With r2SCAN, we obtain for Rh4Sb4SeS3 [R3] (+3% biaxial strain in the (0001) plane) an atomic volume of 19.7 Å³/atom.

Calculations on AgHg2InS4 [Cm] with PET-MAD-S 1.6 (machine-learned potential) yield an atomic volume of 25.4 Å³/atom.

With r2SCAN, we obtain for MgIrZn2O6 [R3] an atomic volume of 10.5 Å³/atom.

With r2SCAN, we obtain for VRu3 [P63/mmc] an atomic volume of 13.4 Å³/atom.

Calculations on Fe5Co2Ni [F222] with MACE-MPA-0 (machine-learned potential) yield an atomic volume of 11.6 Å³/atom.

With mBEEF, we obtain for palladium disulfide (PdS2) [Pnnm] an atomic volume of 17.9 Å³/atom. Experimentally, PdS2 (Pbca) has a volume of 18.99 Å³/atom (diffraction).

Calculations on Cs2NpCl6 [Fm-3m] with MACE-MPA-0+D3(BJ) (machine-learned potential) yield an atomic volume of 33.3 Å³/atom.

With PET-MAD-S 1.6 (machine-learned potential), we obtain for Cd4SSe2Te [P4/mmm] an atomic volume of 23.7 Å³/atom.

With rSCAN, we obtain for NaCl-type yttrium monosulphide an atomic volume of 21.0 Å³/atom. When YS (Fm-3m) is measured, the volume is 20.65 Å³/atom (diffraction).

Calculations on Ru2P2SeS [P-1] (P-1 order with 64% unlike pairs) with r2SCAN yield an atomic volume of 15.7 Å³/atom.

With SCAN, we obtain for Mo2TiSiC4 [P3m1] an atomic volume of 12.2 Å³/atom.

Calculations on ordered Cs0.5K0.5GeAs [P3m1] with PBEsol yield an atomic volume of 28.6 Å³/atom.

Calculations on nickel cyanamide (NiCN2) [Cmcm] with SevenNet-l3i5 (machine-learned potential) yield an atomic volume of 9.8 Å³/atom. In experiments on NiCN2 (P63/mmc), the volume is 9.98 Å³/atom (293 K, diffraction).

Calculations on Ag2Bi2ZrO4Se2 [I4/mmm] ((001)-plane biaxial strain: -0.75%) with PET-OMAD-S (machine-learned potential) yield an atomic volume of 16.1 Å³/atom.

With LAK, we obtain for BaHTeI [P63mc] an atomic volume of 39.7 Å³/atom.

With PBEsol, we obtain for Pd2PtCd2Se8 [C2/m] an atomic volume of 22.5 Å³/atom.

Calculations on Cs2RhF5 [P4/mmm] with r2SCAN yield an atomic volume of 21.8 Å³/atom.

Calculations on Na2ScSbSe4 [P2/m] with PBEsol yield an atomic volume of 24.0 Å³/atom.

Calculations on Lu3IrO [R-3c] with SevenNet-0 (machine-learned potential) yield an atomic volume of 18.5 Å³/atom.

With LDA, we obtain for Ga4NP3 [P3m1] an atomic volume of 17.8 Å³/atom.

Calculations on Ti3TaTl2C2 [P3m1] (pressure: 6 GPa) with r2SCAN yield an atomic volume of 14.8 Å³/atom.

With PET-OMAD-S+D3(BJ) (machine-learned potential), we obtain for In3Ga2AlP6 [Pm] (at 3 GPa) an atomic volume of 21.3 Å³/atom.

With r2SCAN+D3(BJ), we obtain for C3H5Br5NNb [Pna21] an atomic volume of 19.5 Å³/atom.

Calculations on Cd2LaPt [Cmcm] with r2SCAN+SOC yield an atomic volume of 23.3 Å³/atom.

Calculations on Pd8AuGe2 [C2/m] ((001)-plane biaxial strain: -3%) with PBEsol yield an atomic volume of 14.6 Å³/atom.

Calculations on TiZn2Al5 [C2/m] ((010)-plane biaxial strain: +1%) with r2SCAN yield an atomic volume of 16.1 Å³/atom.

Calculations on C8H5NiS5 [P21] (pressure: 3 GPa) with r2SCAN+D3(BJ) yield an atomic volume of 12.0 Å³/atom. When C8H5NiS5 (P21) at ambient pressure is measured, the volume is 14.36 Å³/atom (293 K, diffraction).

With HSE06, we obtain for ordered In1.25Al0.75NSb [R3m] an atomic volume of 20.8 Å³/atom.

Calculations on Bi2TeO6 [Cmce] (+1% uniaxial strain along [010]) with MACE-MPA-0 (machine-learned potential) yield an atomic volume of 14.2 Å³/atom.

Calculations on TaCo2Al5 [I4/mmm] (pressure: 3 GPa) with PET-OMat-S (machine-learned potential) yield an atomic volume of 13.6 Å³/atom.

With PET-OMat-S (machine-learned potential), we obtain for ordered In0.5Ga0.5S0.5Te0.5 [Ima2] (pressure: 1.5 GPa) an atomic volume of 26.7 Å³/atom.

With PET-OMat-S+D3(BJ) (machine-learned potential), we obtain for Cd8SeTe7 [Pmm2] an atomic volume of 33.9 Å³/atom.